DFT results

Formula, Space group, Case, measured, Theory, Remark, Result
alpha-cristobalite-like CO2, P41212, "-3.6% biaxial strain in the (001) plane, other dimensions held", -, DFT (LDA), -, mean electron mass 0.83 electron masses
PbMgSb4O12, P-31m, -, -, HSE06@PBE, -, calculated band gap 3.53 eV
LuTi5, P6/mmm, -, -, DFT-PBE, -, volume 20.1 Å³ per atom
Li2Cu2NCl, Immm, under biaxial strain of +0.5% in the (010) plane, -, DFT-PBEsol, -, "energy relative to the unstrained cell 0.151 meV/atom; mean in-plane stress, positive in tension 0.304 GPa"
TaNbO5, Pmn21, +0.8% biaxial strain in the (001) plane, -, DFT-PBE, -, longest distance from Ta to its first shell of neighbours 2.174 Å; strain normal to the (001) plane -0.673 %
KBe2BO3F2, R32, -1.6% strain applied along the [11-20] axis, unstrained KBe2BO3F2 (R32): volume 11.78 Å³/atom (diffraction), DFT-PBEsol, -, volume 11.8 Å³ per atom
Ga3PAsSb, Cm, -, -, PET-OMat-S (machine-learned potential), -, lowest optical phonon at the zone centre (negative if imaginary) 39.28 cm⁻¹
Cd3MnO4, Pm-3m, -3% strain applied along the [001] axis, -, PET-OMat-S (machine-learned potential), -, volume 13.1 Å³ per atom
L12 Fe3Pd, Pm-3m, "at 3 GPa, started as Pm-3m", Fe3Pd (Pm-3m) at ambient pressure: a = 3.818 Å (diffraction), DFT-PBE, -, lattice constant a 3.705 Å; density 8.943 g/cm³; mean distance to the nearest neighbour 2.620 Å; shortest distance from Pd to another atom 2.620 Å
ReNbTe4, P3m1, -, -, r²SCAN+rVV10, -, net moment 0.22 μB per atom
copper hydride, P6_3mc, under biaxial strain of +1% in the (10-10) plane, unstrained CuH (P63mc): volume 8.36 Å³/atom (diffraction), CHGNet 0.3.0 (machine-learned potential), -, volume 8.1 Å³ per atom
Y2GaInN4, R3m, -, -, DFT-PBEsol, without LO-TO splitting, top optical phonon 587 cm⁻¹
In3Al2P5, R3m, -, -, DFT-PBE, -, mean electron mass 0.11 electron masses
half-Heusler ScNiSb, -, -, -, PET-OMat-S (machine-learned potential), -, shear modulus (Hill average) 68.22 GPa; Young's modulus (Hill average) 168.0 GPa; elastic constant C11 198.6 GPa; elastic constant C12 56.98 GPa; elastic constant C44 66.54 GPa; Poisson's ratio (Hill average) 0.231
MoNbN2, P-6m2, under +2.25% shear between [0001] and [11-20], -, DFT-PBEsol, -, density of states within about 0.2 eV of the Fermi level 0.437 states/eV per atom; mean Fermi velocity 4.036 10⁵ m/s; energy relative to the unstrained cell 1.659 meV/atom; shear stress 2.461 GPa
VNbO4, I-4m2, -, -, DFT-PBE, -, net moment 0.31 μB per atom
ScAgSe2, R3m, -, -, DFT-PBE, -, calculated band gap 0.88 eV
NiFe, I4_1/amd, -, "NiFe (alloy, Fm-3m): ordered moment 2.6 μB (for Fe, neutron diffuse scattering)", DFT-PBE, -, density of states within about 0.2 eV of the Fermi level 0.990 states/eV per atom; mean Fermi velocity 2.615 10⁵ m/s; spin polarisation near the Fermi level -64.76 %; largest spin moment on one atom 2.566 μB
ThOs2B2, Fddd, under biaxial strain of +1.5% in the (010) plane, -, SevenNet-l3i5 (machine-learned potential), -, "energy relative to the unstrained cell 6.418 meV/atom; mean in-plane stress, positive in tension 4.387 GPa"
HfW2TiO8, P2/m, +2.4% biaxial strain in the (001) plane, -, DFT-PBEsol, -, volume 11.5 Å³ per atom
ordered Hf0.25Zr0.75Se2, P-4m2, at 1 gigapascals, -, PET-MAD-S 1.6 (machine-learned potential), -, volume 24.1 Å³ per atom
Mg3IrFeO6, R-3c, -, -, PBE+U, -, largest spin moment on one atom 4.200 μB
Ba2HfTaO6, P4/mmm, -, -, DFT-PBE, -, volume 14.4 Å³ per atom
Fe2RhCo, Cmmm, -, -, DFT-PBEsol, -, net moment 2.09 μB per atom
HfZr2TiO8, Pmm2, at 12 gigapascals, -, DFT-PBEsol, -, volume 9.9 Å³ per atom
TlBiO3, Pm-3m, -, -, DFT (LDA), -, volume 15.2 Å³ per atom
Ag2CuSn, P3m1, -, -, SCAN, -, density of states within about 0.2 eV of the Fermi level 0.339 states/eV per atom
Pd2InAs, Pmn2_1, -, -, DFT-PBE, doubtful: it includes the strain energy of another functional's geometry, energy of formation -0.35 eV per atom
MgAg2, Immm, -0.75% uniaxial strain along [001], -, DFT (LDA), -, lattice constant a 3.024 Å; lattice constant b 3.801 Å; lattice constant c 8.649 Å; density 8.019 g/cm³; mean distance to the nearest neighbour 2.822 Å; shortest distance from Mg to its first shell of neighbours 2.822 Å
AgHV2O6, R3, -, -, DFT (r2SCAN), doubtful: it includes the strain energy of another functional's geometry, energy of formation -1.77 eV per atom
ordered W0.5Mo0.5Te2, P-6m2, -, -, rev-vdW-DF2, -, elastic constant C33 46.87 GPa; elastic constant C44 20.87 GPa
Li4Fe3CoO8, R-3m, -1% strain applied along the [0001] axis, -, PET-OMat-S (machine-learned potential), -, volume 9.0 Å³ per atom